r2SCAN+rVV10 run on Br4Cs2Pb [C2/m, monoclinic] finished: volume per atom = 38.8 Å^3/atom
PET-OMat-S (machine-learned potential) run on hexagonal Mn3Ge [P63/mmc], +2.4% biaxial strain in the (11-20) plane finished: volume per atom = 12.2 Å^3/atom
PET-OMat-S (machine-learned potential) run on GaInO3 II, -0.8% biaxial strain in the (11-20) plane finished: volume per atom = 11.9 Å^3/atom; vs experimental value: unstrained GaInO3 (P63/mmc): volume 11.42 Å³/atom (diffraction)
DFT (r2SCAN) run on MoRu4Y3 [P4/mmm, tetragonal] finished: volume per atom = 18.2 Å^3/atom
DFT-PBEsol run on AcHNaSb [P-6m2, hexagonal] finished: volume per atom = 22.8 Å^3/atom
DFT (r2SCAN) run on Cl4CsInK2 [P2/m, monoclinic] finished: volume per atom = 34.3 Å^3/atom
BLYP run on CMo2Sn [P-6m2, hexagonal] finished: volume per atom = 15.5 Å^3/atom
PET-MAD-S 1.6 (machine-learned potential) run on AuPtRhSc [Pmmm, orthorhombic] finished: volume per atom = 16.0 Å^3/atom
optB88-vdW run on AuLi2PSe4 [I-42m, tetragonal] finished: volume per atom = 23.8 Å^3/atom
PET-OMAD-S (machine-learned potential) run on Hf2RuZr [P4mm, tetragonal] finished: volume per atom = 19.1 Å^3/atom
HSE12s run on Ga2InN4Sc [Cm, monoclinic] finished: volume per atom = 10.6 Å^3/atom
optPBE-vdW run on Hf2Se8SnTi [C2/m, monoclinic] finished: volume per atom = 26.1 Å^3/atom
DFT-PBEsol run on half-Heusler YNiBi [F-43m] finished: volume per atom = 21.7 Å^3/atom
PET-MAD-S 1.6 (machine-learned potential) run on zinc(II) sulfide (ZnS) [P3m1, trigonal], +1% biaxial strain in the (10-10) plane finished: volume per atom = 19.8 Å^3/atom; vs experimental value: unstrained ZnS (16-layer polytype, P63mc): volume 19.78 Å³/atom (diffraction)
DFT-PBEsol run on Ba2SrGa3 [P-1] finished: volume per atom = 35.7 Å^3/atom
vdW-DF run on Se2Te [C2, monoclinic] finished: volume per atom = 34.8 Å^3/atom
r2SCAN+SOC run on C3HfNbTi [Imm2, orthorhombic] finished: volume per atom = 11.3 Å^3/atom
hybrid DFT (HSE06) run on CrTi4 [I4/m, tetragonal], -3% biaxial strain in the (001) plane finished: volume per atom = 15.4 Å^3/atom
DFT (r2SCAN) run on MgZn2S3 [P-4m2] finished: volume per atom = 20.6 Å^3/atom
AM05 run on cubic magnesium dioxide, +3% uniaxial strain along [001] finished: volume per atom = 9.7 Å^3/atom
DFT (r2SCAN) run on In2BiSe [R-3m] finished: volume per atom = 27.9 Å^3/atom
PET-OMat-S (machine-learned potential) run on AgGaHg2S4 [I-42m, tetragonal] finished: volume per atom = 24.5 Å^3/atom
DFT-PBEsol run on CMg2NTi4 [P-3m1, trigonal] finished: volume per atom = 14.8 Å^3/atom
DFT-PBEsol run on Ca4AuCu [I422] finished: volume per atom = 27.9 Å^3/atom
DFT-PBEsol run on Ir2PtRh [I-4m2, tetragonal] finished: volume per atom = 14.1 Å^3/atom
DFT (r2SCAN) run on AgZn2AlSe4 [I-42m] finished: volume per atom = 23.7 Å^3/atom
DFT (LDA) run on Ge7S2SeTe4 [R3m, rhombohedral] finished: volume per atom = 23.1 Å^3/atom
DFT (r2SCAN) run on BaNiP2V [I-4m2, tetragonal], -0.8% biaxial strain in the (110) plane finished: volume per atom = 19.3 Å^3/atom
DFT (LDA) run on Al2As2InSb [Cm, monoclinic] finished: volume per atom = 25.9 Å^3/atom
MACE-MPA-0 (machine-learned potential) run on Ti3MoN2 [Imma] finished: volume per atom = 12.3 Å^3/atom
MS-PBEl run on Ge2HfSi2W [P4mm, tetragonal] finished: volume per atom = 15.4 Å^3/atom
hybrid DFT (HSE06) run on Hg4SSe2Te [R3m] finished: volume per atom = 30.0 Å^3/atom